DFT results

Task: estimate the hybrid DFT (HSE06) result for an iron-on-nickel substitution in wolframite-type NiWO4 (1 in 4).
Answer: theoretical E_gap (HOMO-LUMO) 1.181 eV, total spin magnetic moment of the cell 10 μ_B and maximum atom-resolved spin moment 3.635 μ_B

Task: estimate the DFT (PBEsol) result for the (100) facet of BaNiSnGe2 (I4mm) (6.9 Å film).
Answer: surface energy σ 0.79 J/m2

Task: estimate the r2SCAN+rVV10 result for Mo3VS6Se2 (P-6m2).
Answer: maximum atom-resolved spin moment 1.027 μ_B

Task: estimate the DFT (PBEsol) result for IrCo6 (P-6m2).
Answer: D(E) averaged from about 0.4 eV below to about 0.4 eV above E_F 1.095 states/eV per atom, spin polarisation of the electronic states near the Fermi level -26.69 % and maximum atom-resolved spin moment 1.676 μ_B

Q: What does rev-vdW-DF2 give for a lanthanum-on-niobium substitution in Nb4O5 (P4_2/nmc) (1 in 16) (remark: doubtful: it includes the strain energy of another functional's geometry)?
A: The substitutional energy is 0.52 eV.

Task: estimate the TM result for Al8C3N4 (R-3m).
Answer: D(E) averaged from about 0.4 eV below to about 0.4 eV above E_F 0.093 states/eV per atom

Experimentally, undoped CdGeP2 (I-42d) has a band gap of 1.8 eV.
Q: What does DFT (PBEsol) give for a zinc-on-germanium substitution in chalcopyrite CdGeP2 (1 in 8)?
A: The theoretical maximum bandgap in the neighbourhood of the Fermi energy is 0.823 eV and the theoretical E_gap (HOMO-LUMO) is 0.000 eV.

Task: estimate the hybrid DFT (HSE06) result for a carbon-on-oxygen substitution (site 2 of 8) in triclinic BiTaO4 (3.12% C) (remark: doubtful: two programs disagree under PBEsol).
Answer: maximum atom-resolved spin moment 1.147 μ_B

Q: What does DFT (r2SCAN) give for a 2D sheet of RhTeBr (P3m1) (3 layers) (remark: doubtful)?
A: The ionisation energy is 4.04 eV.

Q: What does AM05 give for a neutral carbon self-interstitial in TiHf4NbC6 (P3m1) (48-atom cell, from the pure elements) (remark: doubtful: it includes the strain energy of another functional's geometry)?
A: The defect formation enthalpy ΔH_f is 2.40 eV.

Q: What does vdW-DF-cx give for the (110) facet of NiCuZnAl (P4mm) (8.2 Å film)?
A: The D(E) averaged from about 0.2 eV below to about 0.2 eV above E_F is 0.393 states/eV per atom.

Q: What does DFT (LDA) give for Ir6Rh6TiAl3 (Fmm2) (remark: doubtful: it includes the strain energy of another functional's geometry)?
A: The formation energy referenced to the Pmmm phases of Ir3Rh3Al2 and Ir3Rh3Ti2 is -11.23 meV atom⁻¹.